Simulation summary

compound, space group, system, expt., functional, remark, result
CrLiRbO4, P31c, -, -, r²SCAN, -, density 3.02 g/cm³; energy above competing phases -11 meV/atom; cohesive energy 4.61 eV/atom
W4Ti, C2/m, -, -, r²SCAN, -, bulk modulus 269 GPa
MgCu2GeTe4, I-42m, "temperature: 600, carriers: electrons, doping: 19", -, r²SCAN, -, calculated band gap with spin-orbit coupling 0.23 eV
double perovskite UZnSr2O6, -, -, -, r²SCAN, -, lattice thermal conductivity along a at 300 K by the Boltzmann equation in r2SCAN 2.61 W/(m K); lattice thermal conductivity along b at 300 K by the Boltzmann equation in r2SCAN 2.38 W/(m K); lattice thermal conductivity along c at 300 K by the Boltzmann equation in r2SCAN 2.65 W/(m K); free path beyond which half of the heat is carried at 300 K by the Boltzmann equation in r2SCAN 10.4 nm; mean lattice thermal conductivity with one isotope of each element at 300 K by the Boltzmann equation in r2SCAN 2.58 W/(m K); share of the heat-carrying phonons' scattering that is by four-phonon collisions at 300 K by the Boltzmann equation in r2SCAN 9.1 %
O'3-NaNiO2, C2/m, temperature: 300, -, Boltzmann equation in r2SCAN+U, without scattering by spins, mean lattice thermal conductivity at 300 K by the Boltzmann equation in r2SCAN+U 17.05 W/(m K); lattice thermal conductivity in its worst direction at 300 K by the Boltzmann equation in r2SCAN+U 8.30 W/(m K); ratio of the best direction's lattice thermal conductivity to the worst's at 300 K by the Boltzmann equation in r2SCAN+U 3.57
Al8SiO14, Pmc21, (011) surface, -, r2SCAN+rVV10, may be polar, surface energy 1.4 J/m2
LaNbSi3, P63/mmc, -, -, GGA-PBEsol, -, bulk modulus 124 GPa
GaFe3Sc2, R-3m, -, -, r²SCAN, -, largest atomic moment 2.47 μB; magnetisation 0.00 T; size of the spin polarisation at Fermi level 0.00 %; lead of parallel spins over the best other order -22 meV per magnetic atom
BeZnTe2, P-4m2, -, -, HSE06+D3, -, calculated band gap 2.4 eV
Y3As2Se, Immm, -, -, r2SCAN with the coupling to phonons, -, "Sommerfeld coefficient γ in r2SCAN, with any correction for spin-orbit coupling 4.37 mJ/(mol K²)"
tin disulfide, Fdd2, -, -, r²SCAN, -, magnetic moment 0.0 μB/atom
MoHfSb4, Cm, -, -, r²SCAN, -, density 9.12 g/cm³; energy above competing phases -5 meV/atom; cohesive energy 3.93 eV/atom; states at Fermi level 0.07 per eV per atom
Mg2CaF6, P42/mnm, -, -, r²SCAN, -, density 3.02 g/cm³; energy above competing phases 50 meV/atom; cohesive energy 5.12 eV/atom
Sr2MnO4, I4/mmm, -, volume 12.80 Å³/atom (diffraction), r²SCAN, -, volume 13 Å³/atom
CrAuO4, P-1, -, -, r2SCAN+U, without scattering by spins, lattice thermal conductivity along a at 300 K by the Boltzmann equation in r2SCAN+U 10.06 W/(m K); lattice thermal conductivity along b at 300 K by the Boltzmann equation in r2SCAN+U 11.74 W/(m K); lattice thermal conductivity along c at 300 K by the Boltzmann equation in r2SCAN+U 10.27 W/(m K); lattice thermal conductivity in its best direction at 300 K by the Boltzmann equation in r2SCAN+U 15.14 W/(m K); mean lattice thermal conductivity with one isotope of each element at 300 K by the Boltzmann equation in r2SCAN+U 11.43 W/(m K)
SnZrO4, Cmmm, -, -, r²SCAN, -, lattice thermal conductivity in its best direction at 300 K by the Boltzmann equation in r2SCAN 39.20 W/(m K)